Zn3BeO4 (I-42m); an optimally tuned hybrid with spin-orbit coupling; calculated energy band gap 4.3 eV
HfP4O12 (Pbcn); DFT-HSE06; calculated energy band gap 7.2 eV
yttrium fluoroselenide (P6_3/mmc); DFT-HSE06; calculated energy band gap 2.7 eV
CsAg2AuTe2 (C2/m); G0W0 with spin-orbit coupling; calculated energy band gap 1.1 eV
MgZnSnO4 (Imma); TASK; calculated energy band gap 3.8 eV
HfCd7In16Ge8As32 (I-42m); r2SCAN+rVV10; calculated energy band gap 0.0 eV
InGeSe3 (P-31m); HSE06+D3; calculated energy band gap 1.4 eV
N3SeS4Cl5 (P2_1/c); DFT-HSE06; calculated energy band gap 3.2 eV
Tl2ZnSnS4 (I-42m); HSE06 with spin-orbit coupling; calculated energy band gap 1.1 eV
Zn2TeO5 (C2/c); DFT-HSE06; calculated energy band gap 3.1 eV
Li2HgSBr2 (Cmc2_1); HSE06+D3; calculated energy band gap 4.6 eV
Ag2BiO3 (Pnn2); DFT-HSE06; calculated energy band gap 1.6 eV [experiment: band gap 1.25 eV (orthorhombic Pnn2, ceramic, spectroscopic ellipsometry)]
Ba3(AsO4)2 (R-3m); DD-r2SCANH with spin-orbit coupling; calculated energy band gap 8.0 eV
AgHg2InSe4 (Cm); HSEsol; calculated energy band gap 0.1 eV
LaC2IO6 (C2/c); DFT-HSE06; calculated energy band gap 4.4 eV
LaPdSb2 (P4/nmm); DFT-HSE06; calculated energy band gap 0.0 eV
Ba3AlAs3 (Cmce); DFT-HSE06; calculated energy band gap 1.3 eV
Cu5(NH3)4(CN)6 (P21/c); DFT-HSE06; calculated energy band gap 3.0 eV
RuAl2 (I4/mmm); DFT-r2SCAN; calculated energy band gap 0.0 eV [experiment: RuAl2 (Fddd): band gap 0.3 eV (polycrystal, 95% dense, Arrhenius fit of resistivity above 500 K)]
BiCuPdS3 (P212121); DFT-HSE06; calculated energy band gap 1.3 eV
Y6Bi17CrO36 (P1); DFT-HSE06; calculated energy band gap 3.3 eV
β-Rb2CO3 (Pnma); DFT-r2SCAN; calculated energy band gap 3.9 eV
SrSn2O3 (Pcca); G0W0 with spin-orbit coupling; calculated energy band gap 3.7 eV
Ni15O16 (C2/m); DFT-r2SCAN; calculated energy band gap 0.0 eV
SrSc2O (R-3m); DFT-r2SCAN; calculated energy band gap 0.0 eV
Mg2(BO3)F (Pnma); DFT-HSE06; calculated energy band gap 6.5 eV
1T-tantalum ditelluride (P-3m1); rev-vdW-DF2; calculated energy band gap 0.0 eV [experiment: TaTe2 (C2/m): band gap 0 eV (metallic, no gap)]
SrPb3O4 (P-62c); DD-r2SCANH with spin-orbit coupling; calculated energy band gap 3.4 eV
AgInSeS (I2_12_12_1); DFT-HSE06; calculated energy band gap 1.2 eV
Cu15Al4Ge (P4/mmm); DFT-r2SCAN; calculated energy band gap 0.0 eV
Ir2Ga (Pnma); r2SCANh; calculated energy band gap 0.0 eV
NaBaYWO6 (F-43m); DFT-HSE06; calculated energy band gap 3.9 eV